Computed values

Within DFT (LDA), Pb2SSe (space group No. 166) is found to have a volume of 25.7 Å³ per atom.
LiCo7O8 (space group No. 166) was studied in DFT-PBE, where its largest spin moment on one atom equals 2.530 μB.
Within LDA+U, Mn2ZrTiO6 (space group No. 146) is found to have a magnetic moment of 0.00 μB per atom.
WC-type molybdenum monophosphide (-3% uniaxial strain along [11-20], other dimensions held) was studied in DFT-PBEsol, where its lowest optical phonon at the zone centre (negative if imaginary) equals 424.5 cm⁻¹.
Within DFT-PBE, CuAl (space group No. 221) (on the lattice of NiAl) is found to have a mean distance to the nearest neighbour of 2.506 Å and a mean distance from the Cu site to its 8 nearest neighbours of 2.506 Å.
InGa3Al2N6 (space group No. 8) was studied in DFT (LDA), where its calculated band gap equals 1.79 eV.
Au2PdIn (space group No. 123) was studied in DFT-PBEsol, where its density of states within about 0.2 eV of the Fermi level equals 0.423 states/eV per atom and its mean Fermi velocity equals 7.042 10⁵ m/s.
Cu2OSe (space group No. 5) was studied in DFT-PBE (remark: doubtful: it includes the strain energy of another functional's geometry), where its formation energy equals -0.25 eV per atom.
Within MS2, wurtzite GaAs (space group P63mc) (+1.5% biaxial strain in the (0001) plane) is found to have a calculated band gap of 0.73 eV. As measured, unstrained GaAs (F-43m) has a band gap of 1.42 eV (298 K, direct).
InAl2N3 (space group Cm) (-1.2% biaxial strain in the (010) plane) was studied in DFT-PBE, where its longest distance from N to its first shell of neighbours equals 2.173 Å and its strain normal to the (010) plane equals 0.861 %.
Within PET-MAD-S 1.6 (machine-learned potential), LaAu2Si2 (space group No. 139) is found to have a volume of 19.5 Å³ per atom. Measurements on it find a volume of 19.15 Å³/atom (diffraction).
CoNiSi2As2 (space group No. 160) was studied in DFT-PBEsol (remark: doubtful: it includes the strain energy of another functional's geometry), where its formation energy equals -0.23 eV per atom.
L21 MnFe2Al (on the lattice of MnFe2Si) was studied in DFT (LDA), where its mean Fermi velocity equals 1.154 10⁵ m/s and its largest spin moment on one atom equals 1.860 μB.
Cs4SnGeCl12 (space group No. 166) was studied in DFT (LDA) (remark: doubtful: it includes the strain energy of another functional's geometry), where its formation energy equals -1.70 eV per atom.
Within DFT (LDA), α-PbF2 (space group Pnma) is found to have an electron effective mass of 0.88 electron masses.
Within DFT-PBE, a two-dimensional crystal of tungsten(IV) telluride (WTe2) (+0.8% biaxial strain in its plane) is found to have a calculated band gap of 1.00 eV.
Within DFT (r2SCAN), NaCl-type tin monophosphide (remark: doubtful) is found to have a mean Fermi velocity of 14.18 10⁵ m/s.
Mg4CuO5 (space group No. 87) was studied in DFT (r2SCAN), where its magnetic moment equals 0.10 μB per atom.
In4TeSeS2 (space group No. 156) (+1% biaxial strain in the (0001) plane) was studied in PBE+D3(BJ), where its strain normal to the (0001) plane equals -0.755 %.
Within PW91, In2Al3Sb5 (space group R3m) is found to have a formation energy of -0.16 eV per atom.
Within HSE06@PBE, antifluorite dimagnesium germanide (at 1.5 GPa) is found to have a calculated band gap of 0.52 eV. In experiments on Mg2Ge (Fm-3m) at ambient pressure, the band gap is 0.54 eV (polycrystal).
Sn7ZnSe8 (space group No. 8) was studied in DFT-PBE (remark: doubtful: it includes the strain energy of another functional's geometry), where its formation energy equals -0.39 eV per atom.
CaCu5-type YCu5 (space group P6/mmm) was studied in DFT-PBE, where its density equals 7.429 g/cm³, its mean distance to the nearest neighbour equals 2.584 Å, its lattice constant a equals 5.060 Å, its lattice constant c equals 4.099 Å and its mean distance from the Cu site to its first shell of neighbours equals 2.521 Å. Measurements on YCu5 (P6/mmm) find a = 4.984, c = 4.117 Å (diffraction).
NbVN2 (space group No. 25) was studied in PET-OMat-S (machine-learned potential), where its lowest optical phonon at the zone centre (negative if imaginary) equals 263.4 cm⁻¹.